Task: estimate the r2SCAN meta-GGA result for MgCo₇ (Fm3̄m, No. 225).
Answer: largest atom-resolved magnetic moment 1.96 μB, saturation magnetic polarisation J_s 1.52 T, abs((N_↑ − N_↓)/(N_↑ + N_↓)) at E_F 66 % and FM stabilisation energy against the most favourable competing order 140 meV per magnetic atom

Task: estimate the r2SCAN meta-GGA result for Be₃P₂ (I4̄2d, No. 122).
Answer: E_f -0.33 eV/atom

Task: estimate the HSE06 hybrid DFT result for Cr₂O₃F (Amm2, No. 38).
Answer: net magnetic moment μ 0.83 μ_B/atom

Task: estimate the r2SCAN meta-GGA result for Fe₃CoB₂ (Cmcm, No. 63).
Answer: volume 9.0 Å^3/atom

Task: estimate the HSEsol result for Ag₂TeSeS₂ (Cc, No. 9).
Answer: calculated bandgap 1.82 eV

Q: What does HSE06 hybrid DFT give for CsZn₄SbP₂ (P4/mmm, No. 123)?
A: The calculated bandgap is 0.00 eV.

Task: estimate the DFT (PBE) result for Cs₃Sr₂H₇ (I4/mmm, No. 139).
Answer: E_f -0.33 eV/atom

Task: estimate the DFT (PBE) result for KClO₄ (P4̄, No. 81).
Answer: volume 17.0 Å^3/atom
Experiment gives KClO4 (Pnma) a volume of 14.80 Å³/atom (120 K, diffraction).

Task: estimate the a learned potential, which relaxed it where DFT didn't result for MnClF₂ (Imma, No. 74).
Answer: MLIP-relaxed volume 15.41 Å^3/atom, formation energy (MLIP relaxation, no DFT) -2.115 eV/atom and energy above hull after MLIP-only relaxation 133 meV per atom

Task: estimate the r2SCAN meta-GGA result for BaFe₂GeP (I4mm, No. 107).
Answer: net magnetic moment μ 0.00 μ_B/atom

Q: What does r2SCAN+D4 give for SiCCl₃F₃ (C2/m, No. 12)?
A: The ρ is 2.03 g/cm^3 and the ΔE vs. competing phases is 336 meV per atom.

Q: What does r2SCAN meta-GGA give for GdCuAu (Pnma, No. 62)?
A: The K_0 is 95 GPa.

Q: What does r2SCAN meta-GGA give for BaCuSeF (P4/nmm, No. 129)?
A: The volume is 20.4 Å^3/atom.

Task: estimate the DFT (PBE) result for tetragonal SrC2 (I4/mmm).
Answer: net magnetic moment μ 0.00 μ_B/atom

Q: What does DFT (PBE) give for NaCl-type TbTe?
A: The E_f is -1.31 eV/atom.
In experiments on TbTe (Fm-3m), the formation enthalpy is -340 kJ/mol, or -1.762 eV/atom (powder, 298 K, EMF of concentration cells).

Q: What does r2SCAN linear response give for CoFeF₆ (P2/m, No. 10)?
A: The magnon band width W_mag (linear-response method) is 113 meV, the linear-response Curie–Weiss temperature Θ_CW is -671 K, the spin-wave velocity v_sw from linear-response theory is 33.2 km s⁻¹ and the Néel temperature in the mean-field approximation (linear response) is 781 K.